Formula & Space group & Case & Functional & Remark & Result & lab value \\
\hline
La3AgSiS7 & P63 & - & DFT (r2SCAN) & signs depend on the cell's orientation & e$_{14}$ -0.12 C/m²; e$_{15}$ -0.22 C/m²; e$_{31}$ -0.36 C/m²; e$_{33}$ 0.39 C/m² & - \\
CuZn$_{2}$(PO$_{4}$)$_{2}$ & P-1, triclinic & - & DFT (r2SCAN) & - & r.m.s. amplitude of vibration of copper parallel to the a axis at 298 K 0.067 Å; u$_{rms}$(Cu) along b at 298 K 0.079 Å; u$_{rms}$ of Cu along c at 298 K 0.098 Å; r.m.s. amplitude of vibration of zinc parallel to the a axis at 298 K 0.086 Å; u$_{rms}$(Zn) along b at 298 K 0.086 Å; u$_{rms}$ of Zn along c at 298 K 0.088 Å & - \\
ZnB2O4 & C2/c & at 600 K & DFT (r2SCAN) & - & phonon frequency below which 50% of the heat is carried for a grain size of 100 nm 263 cm-1; phonon frequency below which 90% of the heat is carried for a grain size of 100 nm 705 cm-1 & - \\
W$_{2}$CoB$_{2}$ & Immm, orthorhombic & - & PBEsol with spin–orbit coupling & - & SC transition temperature (mu star = 0.10) 0.22 K; SC transition temperature (mu star = 0.16) 0.00 K & - \\
CdAl4P4Se & R3m & - & DFT (r2SCAN) & - & NLO coefficient d$_{powder}$ 16.4 pm/V; d$_{max}$ for E(2ω) ∥ E(ω) 25.4 pm/V; Miller coefficient 0.069 pm/V & - \\
Sr$_{6}$CoRu$_{2}$O$_{12}$ & C2/m, monoclinic & evaluated at temperature T = 300 K & r2SCAN+U & - & size of cubic forces relative to harmonic forces in per cent for classical thermal motion 16; % of heat-carrying phonon scattering from 4ph processes 17 & - \\
KNa2YSi6O15 & Imma & - & DFT (r2SCAN) & - & r.m.s. amplitude of vibration of yttrium parallel to the a axis at 298 K 0.069 Å; u$_{rms}$(Y) along b at 298 K 0.072 Å; u$_{rms}$ of Y along c at 298 K 0.071 Å; r.m.s. amplitude of vibration of silicon parallel to the a axis at 298 K 0.080 Å; u$_{rms}$(Si) along b at 298 K 0.076 Å; u$_{rms}$ of Si along c at 298 K 0.078 Å & - \\
Rb$_{2}$Zn$_{3}$O$_{4}$ & C2/c, monoclinic & - & DFT (r2SCAN) & - & upper limit of the phonon spectrum 615 cm-1; DOS-weighted average phonon frequency ω$_{av}$ 252 cm-1; first-moment Debye temperature 483 K; maximum phonon gap 0 cm-1; zero-point vibrational energy 46.8 meV per atom; heat capacity per unit mass at constant volume and 298 K 0.447 J/g·K & - \\
Mg$_{2}$VO$_{4}$ & I4$_{1}$/amd, tetragonal & - & r2SCAN+U & - & root-mean-square displacement of Mg along one axis at 0 K 0.049 Å; root-mean-square displacement of V along one axis at 0 K 0.038 Å; root-mean-square displacement of O along one axis at 0 K 0.053 Å & - \\
arsenolamprite (arsenic) & - & - & r2SCAN+rVV10 & - & dω_max/dP 1.6 cm-1/GPa; mode Grüneisen parameter γ of the highest optical phonon 0.15; minimum mode Grüneisen parameter γ$_{min}$ (ω ≥ 50 cm-1) -3.9; bulk modulus (K) 27 GPa & As (R-3m): bulk modulus 41.2 GPa (single crystal, single-crystal X-ray diffraction in helium at room temperature) \\
CaMnSnO$_{4}$ & Imma, orthorhombic & - & r2SCAN+U & - & root-mean-square displacement of Ca along one axis at 0 K 0.047 Å; root-mean-square displacement of Mn along one axis at 0 K 0.045 Å; root-mean-square displacement of Sn along one axis at 0 K 0.032 Å; root-mean-square displacement of O along one axis at 0 K 0.057 Å & - \\
KNdGeS4 & P21 & - & r2SCAN+rVV10 and r2SCAN & signs depend on the cell's orientation & piezoelectric strain tensor component d$_{34}$ -5.7 pC/N; piezoelectric strain tensor component d$_{36}$ 2.3 pC/N & - \\
yttrium(III) selenide (Y$_{2}$Se$_{3}$) & Fddd, orthorhombic & - & r2SCAN+rVV10 & - & upper limit of the phonon spectrum 250 cm-1; ω$_{LO}$,max at Γ 250 cm-1; DOS-weighted average phonon frequency ω$_{av}$ 141 cm-1; first-moment Debye temperature 270 K; maximum phonon gap 0 cm-1; zero-point vibrational energy 26.2 meV per atom & - \\
Cu$_{2}$HgSiTe$_{3}$S & Cm, monoclinic & - & r2SCAN+rVV10 and r2SCAN & signs depend on the cell's orientation & piezoelectric strain tensor component d$_{11}$ 5.8 pC/N; piezoelectric strain tensor component d$_{12}$ 1.6 pC/N; piezoelectric strain tensor component d$_{13}$ -3.2 pC/N; piezoelectric strain tensor component d$_{15}$ -11.6 pC/N; piezoelectric strain tensor component d$_{24}$ 5.8 pC/N; piezoelectric strain tensor component d$_{26}$ 2.7 pC/N & - \\
CaV2O2F8 & C2/m & holes & HSE06 with spin–orbit coupling & - & maximum power factor per unit relaxation time (PF/τ) at room temperature 17 ×10¹⁰ W/(m K² s); maximum power factor per unit relaxation time (PF/τ) at 600 K 24 ×10¹⁰ W/(m K² s); maximum power factor per unit relaxation time (PF/τ) at 900 K 24 ×10¹⁰ W/(m K² s) & - \\
Sr5SnTe6 & C2/m & at 300 K & r2SCAN+rVV10 & - & phononic part of the thermal conductivity for heat flow along the crystallographic a axis 3.3 W m-1 K-1; lattice thermal conductivity along the b axis 3.1 W m-1 K-1; κ$_{ph}$ ∥ c 3.3 W m-1 K-1 & - \\
CaBe$_{2}$Ge$_{2}$ & P4/nmm, tetragonal & - & DFT (r2SCAN) & - & phonon energy ħω below which 50% of the resistivity ρ(77 K) arises 17 meV & - \\
CaCoF$_{6}$ & R-3, rhombohedral & - & r2SCAN+U & - & average phonon frequency of the Ca atoms 208 cm-1; average phonon frequency of the Co atoms 390 cm-1; average phonon frequency of the F atoms 316 cm-1 & - \\
BeSnAsP & Cc & - & DFT (r2SCAN) & signs depend on the cell's orientation & e$_{11}$ -0.05 C/m²; e$_{12}$ -0.05 C/m²; e$_{13}$ -0.05 C/m²; e$_{15}$ -0.07 C/m²; e$_{24}$ 0.06 C/m²; e$_{26}$ 0.01 C/m² & - \\
MnV2Se2S2 & C2/m & at 600 K & DFT (r2SCAN) & - & phonon frequency below which 50% of the heat is carried for a grain size of 100 nm 70 cm-1; phonon frequency below which 90% of the heat is carried for a grain size of 100 nm 208 cm-1 & - \\
cesium lead fluoride (CsPbF$_{3}$) & R3c, rhombohedral & - & DFT (r2SCAN) & signs depend on the cell's orientation & second harmonic generation (SHG) coefficient d$_{33}$ 1.68 pm/V; second harmonic generation (SHG) coefficient d$_{31}$ 0.38 pm/V; second harmonic generation (SHG) coefficient d$_{22}$ -0.30 pm/V & - \\
Zn(IO$_{3}$)(OH) & Cc, monoclinic & - & r2SCAN and r2SCAN+rVV10 & - & RI for light linearly polarised in the direction θ = 22° (from z), φ = 180° (from x) 1.781; refractive index for light polarized along the b axis 1.827; RI for light linearly polarised in the direction θ = 68° (from z), φ = 0° (from x) 1.872 & - \\
half-Heusler HfCoSb & F-43m & at 600 K & DFT (r2SCAN) & - & phonon thermal conductivity 10 W m-1 K-1; k$_{L}$ (no isotope scattering) 11 W m-1 K-1; lattice thermal conductivity at a grain size of 100 nm 7.4 W m-1 K-1; phonon thermal diffusivity 4.7 mm²/s; C$_{V}$ per unit volume 2.23 MJ/(m³ K); heat-capacity-weighted anharmonic linewidth (% of frequency) 1.1 & - \\
calcium hydrogen difluoride (Ca(HF$_{2}$)$_{2}$) & Fddd, orthorhombic & electrons as charge carriers & HSE06 with spin–orbit coupling & - & thermopower S with 1e+18 carriers/cm³ at 600 K -511 μV/K; thermopower S with 1e+19 carriers/cm³ at 600 K -315 μV/K; thermopower S with 1e+20 carriers/cm³ at 600 K -137 μV/K & - \\